Task: estimate the r2SCAN+rVV10 result for Pb4Se3Cl2 (P-3m1, #164).
Answer: total magnetic moment per atom 0.00 Bohr magnetons per atom

Task: estimate the PBEsol, with the gap widened to HSE06's result for chalcopyrite CuGaS2 (I-42d, #122) (carriers: electrons).
Answer: ion-clamped dielectric constant (Eg increased to the HSE06 value) 6.8 and total (electronic + ionic) dielectric constant with the gap shifted to that of HSE06 9.2

Q: What does r2SCAN give for NaBiTi2O6 (Pc, #7)?
A: The density is 5.96 g cm⁻³, the energy above the convex hull of competing phases is 8 meV per atom and the atomisation energy per atom is 5.62 eV atom⁻¹.
Experimentally, Na0.5Bi0.5TiO3 (alloy, rhombohedral perovskite, R3c) has a density of 6.01 g/cm³ (ceramic, X-ray density, powder XRD Rietveld).

Q: What does r2SCAN give for CaTaN2 (R-3m, #166)?
A: The ΔEf is -1.43 eV atom⁻¹.
In experiments on CaTaN2 (R-3m), the formation enthalpy is -643.7 kJ/mol, or -1.668 eV/atom (powder, high-temperature oxide melt drop solution calorimetry).

Q: What does r2SCAN+rVV10 give for BaIn4I6 (I4/mmm, #139)?
A: The total magnetic moment per atom is 0.00 Bohr magnetons per atom.

Task: estimate the r2SCAN result for VMoB3 (Cmcm, #63).
Answer: solar absorptance of a flat surface 36 %, localised surface plasmon Q factor (−ε1/ε2) for 450 nm light 0.00, R(450 nm) 46 % and polarization-dependent reflectance difference (450 nm) 11 points

Task: estimate the r2SCAN result for Li3TlF6 (R3, #146).
Answer: calculated bandgap energy 3.92 eV

Task: estimate the r2SCAN result for ZrNiP8 (P-31c, #163).
Answer: density 4.07 g cm⁻³, atomisation energy per atom 4.17 eV atom⁻¹ and electronic DOS g(EF) 0.29 per eV per atom